Task: estimate the PBEsol+U result for zincite (ZnO) ((10-10)-plane biaxial strain: -2%) (remark: without LO-TO splitting).
Answer: highest Γ-point phonon frequency 565 cm-1
As measured, unstrained ZnO (P63mc) has a highest zone-centre phonon of 551.7 cm⁻¹ (single crystal, 10 K, inelastic neutron scattering).

Q: What does WC give for CaLiSn (space group I4/mmm, no. 139) (remark: without LO-TO splitting)?
A: The highest Γ-point phonon frequency is 394 cm-1.

Q: What does BEEF-vdW give for Al3BN2P2 (space group P-4m2, no. 115) (remark: without LO-TO splitting)?
A: The highest Γ-point phonon frequency is 713 cm-1.

Task: estimate the rVV10 result for SnSeTe (space group P-3m1, no. 164) ((0001)-plane biaxial strain: +3%) (remark: without LO-TO splitting).
Answer: highest Γ-point phonon frequency 138 cm-1

Q: What does SevenNet-0 (machine-learned potential) give for K3F2Br (space group Immm, no. 71) (+1.5% uniaxial strain parallel to [100]) (remark: without LO-TO splitting)?
A: The highest Γ-point phonon frequency is 213 cm-1.

Task: estimate the PBEsol result for NbNiCuAl (space group P-6m2, no. 187) (remark: without LO-TO splitting).
Answer: highest Γ-point phonon frequency 372 cm-1

Task: estimate the r2SCAN result for Na2Bi2O2SSe (space group P4mm, no. 99) (+1.5% axial strain along [001] at fixed cross-section) (remark: without LO-TO splitting).
Answer: highest Γ-point phonon frequency 446 cm-1

Q: What does SG4 give for Ag2PS3 (space group Imm2, no. 44) (remark: without LO-TO splitting)?
A: The highest Γ-point phonon frequency is 485 cm-1.

Task: estimate the PET-OMAD-S (machine-learned potential) result for Ga5P3Sb2 (space group Imm2, no. 44) (remark: without LO-TO splitting).
Answer: highest Γ-point phonon frequency 360 cm-1

Task: estimate the PBEsol result for Cd2Sn2SSe3 (space group P3m1, no. 156) (remark: without LO-TO splitting).
Answer: highest Γ-point phonon frequency 231 cm-1

Task: estimate the r2SCAN result for KLa2NbO6 (space group C2/m) (-1.5% biaxial strain in the (010) plane) (remark: without LO-TO splitting).
Answer: highest Γ-point phonon frequency 809 cm-1

Q: What does r2SCAN give for GaInNAs (space group Pmn2_1, no. 31) ((001)-plane biaxial strain: -2%) (remark: without LO-TO splitting)?
A: The highest Γ-point phonon frequency is 583 cm-1.

Q: What does r2SCAN give for In5PAs4 (space group I-4m2, no. 119) ((001)-plane biaxial strain: -1.2%) (remark: without LO-TO splitting)?
A: The highest Γ-point phonon frequency is 313 cm-1.

Task: estimate the MACE-MPA-0 (machine-learned potential) result for CaZrZnGa (space group F-43m, no. 216) (remark: without LO-TO splitting).
Answer: highest Γ-point phonon frequency 216 cm-1

Q: What does PBEsol give for MgGeP2 (space group I-42d, no. 122) ((100)-plane biaxial strain: +2%) (remark: without LO-TO splitting)?
A: The highest Γ-point phonon frequency is 372 cm-1.

Task: estimate the MACE-MPA-0 (machine-learned potential) result for ScCdNi4 (space group F-43m, no. 216) (-1% uniaxial strain parallel to [001]) (remark: without LO-TO splitting).
Answer: highest Γ-point phonon frequency 281 cm-1

Q: What does rev-vdW-DF2 give for CsCaIrH6 (space group F-43m) (remark: without LO-TO splitting)?
A: The highest Γ-point phonon frequency is 1949 cm-1.

Task: estimate the r2SCAN result for MgPtPd2 (space group P4/mmm, no. 123) (+2% biaxial strain parallel to (001), zero out-of-plane strain) (remark: without LO-TO splitting).
Answer: highest Γ-point phonon frequency 240 cm-1

Task: estimate the rVV10 result for WOF4 (space group I4, no. 79) (remark: without LO-TO splitting).
Answer: highest Γ-point phonon frequency 852 cm-1

Q: What does SevenNet-0 (machine-learned potential) give for LaMn2GeSi (space group I4mm) (remark: without LO-TO splitting)?
A: The highest Γ-point phonon frequency is 342 cm-1.

Q: What does PET-OMAD-S (machine-learned potential) give for LiBa2NTe (space group P4/mmm, no. 123) (remark: without LO-TO splitting)?
A: The highest Γ-point phonon frequency is 340 cm-1.

Q: What does r2SCAN give for ScGaN2 (space group P2/m) (-2.4% biaxial strain in the (100) plane) (remark: without LO-TO splitting)?
A: The highest Γ-point phonon frequency is 734 cm-1.

Task: estimate the PBEsol result for CdSiN2 (space group I-42d, no. 122) ((001)-plane biaxial strain: +2.4%) (remark: without LO-TO splitting).
Answer: highest Γ-point phonon frequency 884 cm-1

Task: estimate the SevenNet-l3i5 (machine-learned potential) result for Ta2ZrGe6 (space group C222, no. 21) (remark: without LO-TO splitting).
Answer: highest Γ-point phonon frequency 265 cm-1

Q: What does PBEsol give for Hf2Mo (space group Cmcm, no. 63) (in the Ta2Mo lattice) (remark: without LO-TO splitting)?
A: The highest Γ-point phonon frequency is 192 cm-1.

Q: What does r2SCAN give for WPt2 (space group I4/mmm) (remark: without LO-TO splitting)?
A: The highest Γ-point phonon frequency is 178 cm-1.

Task: estimate the r2SCAN result for Mg2NbN3 (space group C2/c, no. 15) (remark: without LO-TO splitting).
Answer: highest Γ-point phonon frequency 795 cm-1

Q: What does SevenNet-l3i5 (machine-learned potential) give for TaMo2SiC4 (space group P3m1, no. 156) (remark: doubtful: it relaxed to a cell whose proportions differ from the given one's by over 8%; without LO-TO splitting)?
A: The highest Γ-point phonon frequency is 862 cm-1.

Q: What does HSE06 give for Na2LiRhCl6 (space group R3, no. 146) (remark: without LO-TO splitting)?
A: The highest Γ-point phonon frequency is 329 cm-1.

Q: What does r2SCAN+D3(BJ)-ATM give for Ag2SeI4 (space group I4/m, no. 87) (remark: without LO-TO splitting)?
A: The highest Γ-point phonon frequency is 142 cm-1.

Task: estimate the PET-OMat-S (machine-learned potential) result for Nb2CuCS2 (space group P3m1) (-1% biaxial strain in the (11-20) plane) (remark: without LO-TO splitting).
Answer: highest Γ-point phonon frequency 605 cm-1

Task: estimate the HSE06 result for MgZrZn (space group P4/nmm, no. 129) (remark: without LO-TO splitting).
Answer: highest Γ-point phonon frequency 233 cm-1